First-principles data

According to PBE+D3(BJ), MoSeS [P$\bar{3}$m1, No. 164] has a frequency of the lowest Γ-point optical mode (negative values denote imaginary frequencies) of 32.33 cm⁻¹, an average electronic part of the relative permittivity of 13.63 and a zero-frequency electronic refractive index (directional average) of 3.693.

At the PET-OMAD-S (machine-learned potential) level, Te$_2$MoO$_9$ [Cmmm, No. 65] shows a frequency of the lowest Γ-point optical mode (negative values denote imaginary frequencies) of -416.4 cm⁻¹.

At the DFT (PBEsol) level, the hafnium oxide HfO$_2$ [P4$_2$/nmc, No. 137] (ε$_{biax}$ = +1.5% in the (001) plane) (remark: doubtful) shows a frequency of the lowest Γ-point optical mode (negative values denote imaginary frequencies) of 39.26 cm⁻¹.

At the PET-OMat-S+D3(BJ) (machine-learned potential) level, AlGa5N6 [P-6m2] shows a frequency of the lowest Γ-point optical mode (negative values denote imaginary frequencies) of -36.36 cm⁻¹.

According to PET-MAD-S 1.6+D3(BJ) (machine-learned potential), the niobium phosphide NbP [I4$_1$md, No. 109] (ε$_{biax}$ = -3% in the (100) plane) has a frequency of the lowest Γ-point optical mode (negative values denote imaginary frequencies) of 187.1 cm⁻¹.

According to DFT-LDA, In$_2$AlN$_2$As [Imm2, No. 44] has a frequency of the lowest Γ-point optical mode (negative values denote imaginary frequencies) of 102.8 cm⁻¹.

At the DFT (PBEsol) level, beta-Si$_3$N$_4$ (ε$_{biax}$ = -2.4% in the (10$\bar{1}$0) plane) shows a frequency of the lowest Γ-point optical mode (negative values denote imaginary frequencies) of 167.8 cm⁻¹ and an average electronic part of the relative permittivity of 4.290. Experimentally, unstrained Si3N4 (P63/m) has an electronic permittivity of 4.

According to PBE+D3(BJ), GeSSe [P3m1] has a frequency of the lowest Γ-point optical mode (negative values denote imaginary frequencies) of 131.3 cm⁻¹.

According to SevenNet-0 (machine-learned potential), the lanthanum yttrium aluminum oxide LaYAl$_2$O$_6$ [R32, No. 155] has a frequency of the lowest Γ-point optical mode (negative values denote imaginary frequencies) of -91.44 cm⁻¹.

According to DFT (PBE), the magnesium zinc oxide MgZnO$_2$ [R$\bar{3}$m, No. 166] (ε$_{biax}$ = +1.5% in the (0001) plane) has a frequency of the lowest Γ-point optical mode (negative values denote imaginary frequencies) of 143.0 cm⁻¹.

According to r2SCAN meta-GGA, the magnesium zinc oxide Mg$_3$ZnO$_4$ [Pm$\bar{3}$m, No. 221] (15 GPa) has a frequency of the lowest Γ-point optical mode (negative values denote imaginary frequencies) of 205.4 cm⁻¹ and an average electronic part of the relative permittivity of 3.347.

According to DFT (PBEsol), RbCuH$_2$O$_2$ [C2, No. 5] has a frequency of the lowest Γ-point optical mode (negative values denote imaginary frequencies) of -111.9 cm⁻¹.